DFT results

PBEsol predicts that Zn6CuRuSr2 (C2/m) has an electronic DOS in a window of about ±0.4 eV centered on the Fermi energy of 0.481 states/eV per atom.
r²SCAN predicts that SrLu2F8 (C2/m) has an absorption edge at α = 10 μm⁻¹ of 8.521 eV, a reflectivity R(λ = 589 nm) of 5.020 %, an optical constant n at 589 nm of 1.577, an optical constant k at λ = 589 nm of 0.000, an optical constant n at 193 nm of 1.712 and an optical constant k at λ = 193 nm of 0.000.
r²SCAN gives a Zr2BN(001) slab (Cmcm) (film 6.4 angstroms in thickness) an electronic DOS in a window of about ±0.2 eV centered on the Fermi energy of 0.473 states/eV per atom.
PBEsol gives ordered RbPt2Se1.5S1.5 (P1) a ΔE_mix vs. R-3m RbPt2Se3 and R-3m RbPt2S3 of 2.811 meV/atom.
HSE06 predicts that a Zn6Ag5Au(100) slab (C2/m) (film 13.5 angstroms in thickness) has a theoretical Eg of 0.00 eV.
HSE06 gives a neutral Pt-on-Hf antisite in Hf2V3Pt (R-3m) (24-atom cell, from the pure elements) (remark: doubtful: it includes the strain energy of another functional's geometry) an E_f of 0.48 eV.
PET-OMAD-S (machine-learned potential) gives MgRb2I4 (I4/mmm) a bulk modulus K of 13 GPa.
PBEsol predicts that the (11-20) surface of PdAuNiSn2 (P3m1) (4.4 Å film) has a surface formation energy of 0.96 J m-2.
evGW@r2SCAN predicts that PdCaF4 (I4/mcm) has a theoretical energy separation between the highest filled and lowest empty states of 6.192 eV.
r2SCAN+rVV10 predicts that vanadium incorporated on the Ni sublattice in trirutile-type nickel tantalate (substituted fraction x = 1/4) has a net spin magnetic moment per cell of 8.922 μ_B and a maximum atom-resolved spin moment of 2.153 μ_B.
r²SCAN predicts that Cu incorporated on the Co sublattice (Cu_Co) in Co2Ti2Y (I4/mmm) (substituted fraction x = 1/10) has an electronic DOS in a window of about ±0.4 eV centered on the Fermi energy of 0.753 states/eV per atom.
PBEsol gives a (100) slab of CoMnBaP2 (approx. thickness 8 Å, Ti instead of the outermost Mn) an average nearest-neighbor distance of 2.395 angstrom, a thickness excluding van der Waals radii of 6.218 angstrom and a nearest-neighbour separation between a substitutional atom and the host film of 2.321 angstrom.
HSE06 gives a neutral Te vacancy (site 3 of 3) in Cd2Zn4S3Te3 (P3m1) (48-atom cell, from the pure elements) (remark: doubtful: it includes the strain energy of another functional's geometry) an E_f of 3.40 eV.
PBEsol+DMFT predicts that Pb incorporated on the Sb sublattice (Pb_Sb) in half-Heusler RuZrSb (25% Pb-doped) has a max. long-lived d moment (PM state) of 0.154 μ_B and a largest instantaneous d-shell magnetic moment of 1.454 μ_B.
HSEsol gives a TaY4N5(110) slab (I4) (film 21.1 angstroms in thickness) a theoretical Eg of 0.00 eV.
r2SCAN+SOC gives CuPdHf (I4mm) a theoretical Eg of 0.00 eV.
vdW-DF3-opt2 gives a HgNaRb2F6(100) slab (I4/m) (film 9.2 angstroms in thickness) a theoretical Eg of 0.00 eV.
r²SCAN gives a RbC(010) slab (Pnma) (film 7.0 angstroms in thickness) a CBM depth below vacuum of 0.59 eV.
SevenNet-l3i5 (machine-learned potential) gives a neutral Ti-site vacancy (V_Ti) (site 1 of 2) in Pt3Ti3GeSi2 (Imm2) (36-atom cell, chemical potentials of the pure elements) an E_f of 2.86 eV.
MACE-MPA-0 (machine-learned potential) gives TmVO4 (I41/amd) an average volume per atom of 13.4 Å³ per atom. When it is measured, the volume is 12.66 Å³/atom (diffraction).
r²SCAN predicts that Mn incorporated on the W sublattice (Mn_W) (next to 3 Mo, 4 Ta and 7 W) in MoW4Ta2 (R-3m) (substituted fraction x = 1/16) has a cell parameter a of 4.495 angstrom, a c-axis lattice parameter of 19.44 angstrom, a ⟨d⟩ from the doped site to its 14 NNs of 2.920 angstrom and a relative change in mean atomic volume of -0.984 %.
vdW-DF predicts that a ZnIr5Ta4(101) slab (P4/mmm) (film 11.4 angstroms in thickness) has an electronic DOS in a window of about ±0.2 eV centered on the Fermi energy of 0.749 states/eV per atom.
MACE-MPA-0 (machine-learned potential) predicts that Ta incorporated on the Hf sublattice (Ta_Hf) (site 2 of 2) in Ti3ZrHf2N6 (P3m1) (substituted fraction x = 1/8) has a substitutional energy of 1.21 eV.
r²SCAN gives a (100) slab of MnYSiN (roughly 7 angstroms thick, using the ordered phase's crystallographic axes, outermost manganese atoms replaced by iron) an electron work function of 3.84 eV.
LDA gives a TiNi(010) slab (Pnma) (film 6.1 angstroms in thickness) an electronic DOS in a window of about ±0.2 eV centered on the Fermi energy of 1.327 states/eV per atom.
r²SCAN predicts that Ti incorporated on the Zn sublattice (Ti_Zn) in sphalerite (zinc sulphide) (substituted fraction x = 1/16) has a cell parameter a of 5.409 angstrom, a ⟨d⟩ from the doped site to its 4 NNs of 2.436 angstrom and a relative change in mean atomic volume of 1.332 %.
PET-OMat-S (machine-learned potential) predicts that Sc incorporated on the Ti sublattice (Sc_Ti) (site 2 of 2) in GaTi8C4 (C2/m) (substituted fraction x = 1/16) has a substitutional energy of 0.31 eV.
PBEsol predicts that Ni4BC (I422) has a theoretical Eg of 0.00 eV.
r2SCAN+D3(BJ)-ATM+SOC gives ordered In0.5Ga0.5S0.5Te0.5 (R3m) a formation energy of -0.57 eV atom⁻¹.
HSE06 predicts that Pb incorporated on the Sn sublattice (Pb_Sn) (11-fold site) in Sn4Sr (C2/c) (substituted fraction x = 1/24) has a substitutional energy of -0.04 eV.
r2SCAN+D3(BJ) gives an ultrathin sheet of pyrophyllite dehydroxylate (Al2Si4O11) (2-layer) a theoretical Eg of 5.05 eV.
r2SCAN+D3(BJ)-ATM predicts that Ge incorporated on the Al sublattice (Ge_Al) (4-fold site) in Ca2Al2O5 (dicalcium aluminate) (Ima2) (substituted fraction x = 1/8) has a net spin magnetic moment per cell of 1 μ_B and a maximum atom-resolved spin moment of 0.174 μ_B.